First-principles data

We ran r²SCAN on NaAgGa2O4 in P-3m1 and found that its cell volume per atom is 11 Å^3/atom.

We ran r²SCAN on cubic magnesium peroxide and found that its cell volume per atom is 9 Å^3/atom.

We ran r²SCAN on RbNi4Sb2 in R-3m and found that its cell volume per atom is 20 Å^3/atom.

When GaAl3N4 in Pm is calculated with r²SCAN, the cell volume per atom is 11 Å^3/atom.

When thallium hexafluoroarsenate in R-3 is calculated with r2SCAN+rVV10, the cell volume per atom is 14 Å^3/atom.

We ran r²SCAN on theta-Fe4Al13 in C2/m and found that its cell volume per atom is 14 Å^3/atom.

We ran r²SCAN on Zr10C9 in C2/c and found that its cell volume per atom is 14 Å^3/atom.

When Sc3SbS2 in C2/c is calculated with r²SCAN, the cell volume per atom is 20 Å^3/atom.

When PaN in Fm-3m is calculated with r²SCAN, the cell volume per atom is 15 Å^3/atom.

When Al5As3Se3 in Cm is calculated with HSE06, the cell volume per atom is 24 Å^3/atom.

We ran r²SCAN on Sc2Se2S in C2/m and found that its cell volume per atom is 23 Å^3/atom.

We ran r2SCAN+rVV10 on MgCdSi2P4 in I-4 and found that its cell volume per atom is 21 Å^3/atom.

We ran r2SCAN+rVV10 on Tl2CdSiTe4 in I-42m and found that its cell volume per atom is 31 Å^3/atom.

We ran r2SCAN+rVV10 on HgCd4S5 in R3m and found that its cell volume per atom is 25 Å^3/atom.

When La2N in R-3m is calculated with r²SCAN, the cell volume per atom is 27 Å^3/atom.

When MgPt8 in I4/mmm is calculated with r²SCAN, the cell volume per atom is 15 Å^3/atom.

When Sc2Fe3Ir in R-3m is calculated with r²SCAN, the cell volume per atom is 15 Å^3/atom.

When ilmenite AgSbO3 in R-3 is calculated with r2SCANh, the cell volume per atom is 14 Å^3/atom. Experiment gives AgSbO3 (Fd-3m) a volume of 13.44 Å³/atom (298 K, diffraction).

When Hf2VAl3 in R-3m is calculated with r²SCAN, the cell volume per atom is 17 Å^3/atom.

We ran r²SCAN on Ti3Os2Zn in P4/mmm and found that its cell volume per atom is 15 Å^3/atom.

When FeIr5 in Cmmm is calculated with r²SCAN, the cell volume per atom is 14 Å^3/atom.

We ran r²SCAN on Hf2NbIn in P4/mmm and found that its cell volume per atom is 21 Å^3/atom.

When rhombohedral antimony tritelluride is calculated with r2SCAN+D4, the cell volume per atom is 33 Å^3/atom. In the lab, it shows a volume of 31.24 Å³/atom (diffraction).

When indium sulphide in R-3c is calculated with r²SCAN, the cell volume per atom is 22 Å^3/atom. Experimentally, In2S3 (R-3c) has a volume of 21.83 Å³/atom (diffraction).

When HoPtAl in Pnma is calculated with r²SCAN, the cell volume per atom is 19 Å^3/atom.

We ran r2SCAN+rVV10 on Cd5OS4 in Cmc21 and found that its cell volume per atom is 23 Å^3/atom.

When Na3Lu(PO4)2 in C2/m is calculated with r2SCAN0, the cell volume per atom is 12 Å^3/atom.

When tin monotelluride in Pnma is calculated with optB86b-vdW, the cell volume per atom is 32 Å^3/atom. Experiment gives SnTe (Fm-3m) a volume of 31.11 Å³/atom (diffraction).

When HfZr7 in P-6m2 is calculated with r²SCAN, the cell volume per atom is 23 Å^3/atom.

We ran r²SCAN on Sc3AlB4 in P-6m2 and found that its cell volume per atom is 13 Å^3/atom.

We ran r²SCAN on HfGeSe in P4/nmm and found that its cell volume per atom is 19 Å^3/atom. Measurements on it find a volume of 18.61 Å³/atom (diffraction).

When Y3VO6 in Ibca is calculated with r²SCAN, the cell volume per atom is 14 Å^3/atom.